DFT results

fluorite-type SrCl2 [Fm-3m] by DFT-LDA -> average volume per atom 26.4 Å³/atom; vs lab value: volume 28.23 Å³/atom (diffraction)
Ni4RuTa [F-43m] by DFT (PBEsol) -> cell length a 6.569 Å, calculated density 12.11 g cm⁻³, mean nearest-neighbour distance 2.448 Å
B11 TiAg [P4/nmm] by DFT (PBEsol) (remark: doubtful) -> Fermi-surface average of v_F 2.417 10⁵ m/s
CuMg3Ca2 [R-3m] by AM05 (remark: without LO-TO splitting) -> ω_max(Γ) 331 cm-1
AlYCd [P6_3/mmc] by MACE-MPA-0 (machine-learned potential) -> average volume per atom 22.9 Å³/atom
BaOsO3 [Pm-3m] by BEEF-vdW (remark: without LO-TO splitting) -> ω_max(Γ) 514 cm-1
antimony(III) telluride [P-3m1] by vdW-DF3-opt1 -> average volume per atom 33.0 Å³/atom; vs lab value: Sb2Te3 (R-3m): volume 31.24 Å³/atom (diffraction)
InAg2LaO4 [P-3m1] by r2SCAN+D3(BJ)-ATM (remark: without LO-TO splitting) -> ω_max(Γ) 635 cm-1
Y2SiMoO8 [I-4], +2.4% biaxial strain in the (001) plane by r2SCAN meta-GGA -> static dielectric constant κ 16.0
Mg3Se2Te [I-4m2] by PET-OMat-S+D3(BJ) (machine-learned potential) -> arithmetic mean of the Voigt and Reuss shear moduli 12.95 GPa, E_VRH 35.43 GPa, C11 67.76 GPa, C12 28.15 GPa, C13 39.70 GPa, C33 52.11 GPa
CoFe2Ge [P4/mmm], biaxially strained by -0.5% in the (100) plane by optB88-vdW -> net magnetization 1.32 μB per atom; vs lab value: unstrained CoFe2Ge (F-43m): saturation moment per atom 1.35 μB (polycrystal, 5 K, SQUID magnetometry at 5 T)
Ru2VZr [P4/mmm] by DFT (PBEsol) -> DOS near E_F (about ±0.2 eV) 1.159 states/eV per atom, Fermi-surface average of v_F 2.866 10⁵ m/s, spin polarization near the Fermi level 45.52 %, arithmetic mean of the Voigt and Reuss shear moduli 84.45 GPa, E_VRH 224.8 GPa, C11 330.2 GPa
ZnBe5 [F-43m] by DFT (PBEsol) -> direction-averaged Drude plasma frequency 4.879 eV, bulk resistivity × MFP, directional mean 18.36 10⁻¹⁶ Ω m², VRH Poisson's ratio 0.156, longitudinal acoustic velocity (polycrystalline average) 8.742 km s⁻¹, transverse elastic wave velocity in the polycrystal 5.580 km s⁻¹, elastic Debye temperature θ_D 881.6 K
Au2V [Immm] by vdW-DF-cx (remark: not the ground state; doubtful: it relaxed to a cell whose proportions differ from the given one's by over 8%) -> net magnetization 0.62 μB per atom
Ta6C5 [C2/m], +1% biaxial strain in the (001) plane by BEEF-vdW -> DOS near E_F (about ±0.4 eV) 0.329 states/eV per atom, ΔE vs. the undeformed cell 3.766 meV per atom, direction-averaged in-plane stress σ_ip (positive for tension) 4.930 GPa
Pd5Zr [Cmmm] by vdW-DF3-opt2 -> DOS near E_F (about ±0.2 eV) 0.426 states/eV per atom
MgBa2Se2Cl2 [I4/mmm] by BLYP (remark: without LO-TO splitting) -> ω_max(Γ) 246 cm-1
Ir2LaB2N [I4/mmm] by DFT-LDA -> formation energy per atom -1.08 eV/atom
Ba2Cu [C2/m] by r2SCAN meta-GGA -> cell length a 5.659 Å, unit cell dimension b 5.667 Å, lattice constant c 8.071 Å, calculated density 4.632 g cm⁻³, mean nearest-neighbour distance 3.377 Å, average distance from Cu to its 8 nearest neighbors 3.380 Å
Al2Ga2PAsSb2 [Amm2] by r2SCAN+D4 -> average volume per atom 24.9 Å³/atom
ZnPtYLa [Amm2] by HSEsol -> average volume per atom 24.0 Å³/atom
KBrF2 [P6_3/mmc], fixed RbBrF2 cell by PBE0-1/3+SOC -> calculated band gap 5.95 eV
Ca4AuZn [P4/mmm] by PET-OMat-S (machine-learned potential) -> C44 16.67 GPa, VRH Poisson's ratio 0.263, longitudinal acoustic velocity (polycrystalline average) 3.475 km s⁻¹, transverse elastic wave velocity in the polycrystal 1.970 km s⁻¹, elastic Debye temperature θ_D 209.8 K
CuRhMo2 [P4/mmm] by r2SCAN meta-GGA -> calculated density 10.55 g cm⁻³, mean nearest-neighbour distance 2.661 Å, cell length a 3.763 Å, lattice constant c 3.981 Å, mean distance between the copper site and the 12 closest atoms 2.713 Å